{"formula": "Sc4O", "sg": "Cmm2, orthorhombic", "xc": "r2SCAN meta-GGA", "volume [Å³/atom]": 19.4}
{"formula": "copper(II) phosphate", "sg": "P-1, triclinic", "xc": "r2SCAN+U", "volume [Å³/atom]": 10.8, "experimental value": "volume = 10.82 Å³/atom (diffraction)"}
{"formula": "Sr3Zn4Al2", "sg": "C2/m, monoclinic", "xc": "r2SCAN meta-GGA", "volume [Å³/atom]": 25.0}
{"formula": "Ti4GeN2", "sg": "Cmcm", "xc": "DFT (PBEsol)", "volume [Å³/atom]": 12.1}